Simulation summary

| formula | symmetry | method | remark | computed E_gap [eV] | experiment |
|---|---|---|---|---|---|
| RbGa3S5 | I2_12_12_1 | HSE06 hybrid DFT | - | 3.15 | - |
| Dion–Jacobson layered perovskite CsCa2Nb3O10 | P4/mmm | HSE06 hybrid DFT | - | 3.00 | CsCa2Nb3O10 (Pna21): band gap = 3.65 eV (powder, diffuse reflectance) |
| Na5TlSe4 | C2 | r2SCAN meta-GGA | - | 1.47 | - |
| LuTi2Ga4 | I4/mmm | r2SCAN meta-GGA | - | 0.00 | - |
| Ba2ZnN2 | I4/mmm | r2SCAN meta-GGA | - | 0.72 | - |
| TlScS2 | P6_3/mmc | r2SCAN+rVV10 | - | 1.15 | band gap = 1.51 eV (optical) |
| GeAs4Te7 | P-3m1 | HSE06 hybrid DFT | - | 0.41 | - |
| ZrCuSiAs-type LaZnAsO | P4/nmm | DD-r2SCANH with spin-orbit coupling | - | 1.36 | band gap = 1.5 eV (tetragonal ZrCuSiAs-type, quoted from earlier work) |
| NaB3S | P4/mbm | DFT (PBE) | - | 1.27 | - |
| yttrium metaborate (YB3O6) | C2 | HSE06 hybrid DFT | - | 6.74 | - |
| Li5PCl2 | R-3m | HSE06 hybrid DFT | - | 1.49 | - |
| antifluorite lithium selenide | - | r2SCANh | - | 4.00 | - |
| Sr2IrNbO6 | P2_1/m | HSE06 hybrid DFT | - | 1.88 | - |
| In2TiCl6 | Fm-3m | HSE06 with spin-orbit coupling | - | 2.23 | - |
| NaIn2Cl3 | I4/mmm | HSE06 hybrid DFT | - | 2.78 | - |
| HgAuSI | Pbcm | r2SCAN+rVV10 | - | 1.78 | - |
| CsRbPtHg | F-43m | r2SCAN meta-GGA | - | 0.54 | - |
| lutetium(III) selenide (Lu2Se3) | P2_1/m | HSE06 hybrid DFT | - | 1.60 | - |
| Tl2PoSe4 | Pmc2_1 | HSE06 hybrid DFT | - | 1.12 | - |
| HoErN2 | R-3m | HSE06 hybrid DFT | 4f levels left out | 0.91 | - |
| Th3O4F4 | Cmmm | PBE0 | - | 6.29 | - |
| IrMo2Te4I3 | P312 | HSE06 hybrid DFT | - | 1.42 | - |
| RuP3 | P-1 | HSE06 hybrid DFT | - | 1.97 | - |
| TiMoBr2Cl4 | P2/c | r2SCAN+U+rVV10 | - | 1.59 | - |